Simulation summary

[MACE-MPA-0 (machine-learned potential)] CuAgCd in Imma, +1% equibiaxial strain in (010): mean atomic volume = 17.7 Å³/atom
[DFT (LDA)] AlGaScN3 in P3m1: bulk modulus B = 247 GPa
[hybrid DFT (HSE06)] SnPb4S2Te3 in C2/m: theoretical min. direct gap = 0.409 eV
[DFT (PBEsol)] Ni3Co4Fe7 in P4/mmm: cell parameter a = 2.854 Å, c lattice constant = 18.90 Å, volumetric mass density = 8.657 g/cm3, mean nearest-neighbour (NN) spacing = 2.425 Å, shortest Fe–X distance (X in the first shell) = 2.420 Å, longest Fe–neighbour distance in the first coordination sphere = 2.854 Å
[DFT (PBEsol)] ZnCd2MgS4 in R3m: Debye temperature ΘD from the average sound velocity = 262.5 K
[GFN1-xTB (tight binding)] Sn in I4/mmm: second-order elastic constant C44 = 16.12 GPa, Poisson's ratio from the Hill-averaged bulk and shear moduli = 0.400, empirically predicted hardness HV = 1.664 GPa, longitudinal acoustic velocity (polycrystalline average) = 3.489 km s⁻¹, transverse acoustic velocity vT in polycrystalline form = 1.423 km s⁻¹, Debye temperature ΘD from the average sound velocity = 145.0 K; vs experiment: Sn (I41/amd): Vickers hardness = 0.0647 GPa (polycrystal, load 0.49 N, 298 K, Vickers microhardness), longitudinal speed of sound = 3380 m/s (293 K), transverse speed of sound = 1594 m/s (293 K); Sn (beta (white tin), I41/amd): Poisson's ratio = 0.33; Sn (white, I41/amd): Debye temperature = 189 K
[DFT (PBE)] SnSi6C7 in I-4m2, -1% equibiaxial strain in (001): out-of-plane strain normal to (001) = 0.692 %
[SCAN] In3GaSe2S2 in P3m1, +4.5% biaxial strain in the (0001) plane (remark: doubtful: it includes the strain energy of another functional's geometry): energy relative to the unstrained structure = 30.49 meV atom⁻¹